Computed values

r2SCAN run on orthorhombic AgSr2Si3 (space group No. 69) finished: formation energy = -0.53 eV/atom
r2SCAN+rVV10, for the best-conducting or the mean polarisation run on rhombohedral Y5C3 (space group No. 166) finished: lowest plasmon resonance energy (max-conductivity or avg. polarization) = 12.59 eV
GW (G0W0 from r2SCAN) run on GaSbSe (space group P3m1), start: r²SCAN finished: calculated energy gap = 0.50 eV
rev-vdW-DF2 run on tetragonal TaSiAs (space group No. 129) finished: net magnetization = 0.00 Bohr magnetons per atom
r2SCAN run on cubic SnRuZrLi (space group No. 216) finished: net magnetization = 0.00 Bohr magnetons per atom
r2SCAN+rVV10 run on monoclinic Mo2S3 (space group No. 11) finished: transport spin polarization (negative if minority spins dominate) = 5 %, rms Fermi velocity = 3.97 10⁵ m/s, minimum plasma frequency over all directions = 1.02 eV, resistivity × mean free path (ρλ) = 26.2 10⁻¹⁶ Ω m², product of bulk resistivity and mean free path along the most favourable axis = 10.3 10⁻¹⁶ Ω m², ρλ figure of merit along the least favorable axis = 140.6 10⁻¹⁶ Ω m²
r2SCAN run on tetragonal Ir2CsAs2 (space group No. 139) finished: average volume per atom = 24.1 Å^3/atom
PBEsol run on orthorhombic CdCs6C48 (space group No. 65) finished: calculated energy gap = 0.00 eV
PBEsol run on Y2C (space group R-3m), wavelength: 633, thickness: 10 finished: minimum ħω_p over polarizations = 1.72 eV, optical reflectivity at a wavelength of 633 nm = 40 %, negative of the ratio of the real to the imaginary part of the permittivity at 633 nm = 0.00, L* = 63, colour coordinate a* = 10, CIELAB b* = 1
r2SCAN+rVV10 run on RbGeCl3 (space group R3c) finished: net magnetization = 0.00 Bohr magnetons per atom
r2SCAN+rVV10 run on Cd(NH3)2Br2 (space group Cmm2) finished: net magnetization = 0.00 Bohr magnetons per atom
Boltzmann equation in PET-MAD (on a structure that the potential relaxed and DFT didn't) run on ThNF (space group P4/nmm), temperature: 300 finished: average lattice thermal conductivity at 300 K from the Boltzmann transport equation with a machine-learned potential = 3.60 W/m-K, κL along the highest-κL direction (BTE, MLIP, 300 K) = 4.60 W/m-K, LTC in the most thermally resistive direction at 300 K from the phonon Boltzmann equation with MLIP force constants = 1.60 W/m-K, lattice thermal conductivity anisotropy ratio κ_max/κ_min at 300 K (BTE, machine-learned potential) = 2.92, MLIP-BTE average κ_lat at 300 K with no isotope scattering = 3.60 W/m-K, MLIP-predicted mean relative line width of the phonon modes at 300 K from the Peierls-Boltzmann equation = 7.3 %
phonons alone in PBEsol, at 300 K, with spin-orbit coupling run on half-Heusler SnAuMg finished: electron-phonon resistivity at 300 K (SOC included) = 8.41 micro-ohm cm, electron mean free path at 300 K including spin-orbit coupling = 15.6 nm
PBE run on tetragonal SnZr2Sc (space group No. 123) finished: net magnetization = 0.00 Bohr magnetons per atom
r2SCAN+rVV10 run on orthorhombic KBCN (space group No. 46) finished: average volume per atom = 17.9 Å^3/atom
r2SCAN run on Li2GeO3 (space group Cmc21) finished: average volume per atom = 10.6 Å^3/atom; vs lab value: volume 10.66 Å³/atom (diffraction)